How well do first-principles methods describe EuFCl (P4/nmm)?

### Lattice constant c
| source | value | notes |
|---|---|---|
| GGA-PBEsol | 6.909 Å | calculated |
| expt. | 6.984 Å | PbFCl type |
| expt. | 6.971 Å | PbFCl type |
| expt. | 6.945 Å | PbFCl type |
| expt. | 6.972 Å | - |

### Lattice constant a
| source | value | notes |
|---|---|---|
| GGA-PBEsol | 4.02 Å | calculated |
| expt. | 4.127 Å | PbFCl type |